First-principles data

Formula, Space group, System, Method, Remark, Result, experiment
monoclinic Ni2Te3O8, No. 15, -, r²SCAN+U, -, net moment 0.00 μB/atom, -
cubic ZrOS, -, -, r²SCANh, -, calculated band gap 3.51 eV, -
X1-Lu2SiO5, -, -, r²SCAN, -, shear modulus 57 GPa; Young's modulus 148 GPa, "Lu2SiO5 (C2/c): shear modulus = 71 GPa (polycrystal, 295 K, impulse excitation), Young's modulus = 176 GPa (polycrystal, 295 K, impulse excitation)"
orthorhombic Ta3SiC(150) surface, No. 63, -, r²SCAN, -, work function 4.14 eV, -
ZrNi3Zn9, C2/m, "(021) surface, no spin", r²SCAN, -, surface energy 1.47 J/m2, -
orthorhombic ZrSc2O5(100) surface, No. 63, -, r²SCAN, -, surface energy 1.09 J/m2, -
monoclinic Ti3Na2O7, No. 11, "gap: own, wavelength: 546, thickness: 500", r²SCAN, -, calculated height of the onset of absorption above the band gap 0.02 eV; calculated Kane energy of the transition across the least direct gap 0.64 eV; refractive index at 546 nm 2.12; birefringence at 546 nm 0.076, -
orthorhombic NiTiP2, No. 62, -, r²SCAN, -, energy of formation -0.86 eV/atom, -
monoclinic Li4Ni3SnP4O16, No. 6, -, r²SCAN+U, -, lowest optical vibration at Γ 79 cm⁻¹, -
monoclinic ZnIrY2, No. 11, -, r²SCAN, -, plasma energy in r2SCAN 3.49 eV; resistivity at 300 K of a square wire 8 nm wide in r2SCAN 44.6 μΩ cm; phonon-limited resistivity at 77 K by Ziman's formula 9.52 μΩ cm; Drude lifetime of the electrons at 300 K in r2SCAN 8.4 fs; rise of the phonon-limited resistivity with temperature at 300 K in r2SCAN 0.347 % per K; ratio of the highest to the lowest resistivity by direction in r2SCAN 2.49, -
akimotoite (MgSiO3), -, -, HSE, -, calculated band gap 8.14 eV, "MgSiO3 (enstatite, Pbca): band gap = 8.8 eV (300 K, normal-incidence specular reflectance)"
tetragonal Ta2Bi2BaO9(101) surface, No. 139, -, r²SCAN, -, surface energy 0.99 J/m2, -
tetragonal IrLaGeO, No. 129, -, "r²SCAN, with independent particles", -, film's extinction coefficient k at 193 nm 1.59; film's refractive index n at 193 nm 2.09; thickness for an optical density of 3 at 193 nm 66 nm, -
CoAsS, P213, -, r²SCAN, -, density 6.41 g/cm³; energy above competing phases 12 meV/atom; cohesive energy 3.97 eV/atom, density = 6330 kg/m³ (cobaltite)
orthorhombic InMg2AgS4, No. 31, -, r²SCAN+rVV10, -, shear modulus 17 GPa; Young's modulus 46 GPa, -
monoclinic ordered In0.25Ga0.75N, No. 8, -, r²SCANh, without LO-TO splitting, top optical phonon 698 cm-1, -